TaMnRuRh [F-43m] by DFT-r2SCAN => mean atomic volume 15 A^3/atom
triclinic C₁₆H₁₂Cl₂HgN₄O₂ [P1̄] by r2SCAN+rVV10 => mean atomic volume 11 A^3/atom; vs expt.: volume 11.27 Å³/atom (85 K, diffraction)
CaCoGa [P4/nmm] by DFT-r2SCAN => mean atomic volume 20 A^3/atom
monoclinic C₄H₁₂O₃P₂ [C2/c] by r2SCAN+rVV10 => mean atomic volume 9 A^3/atom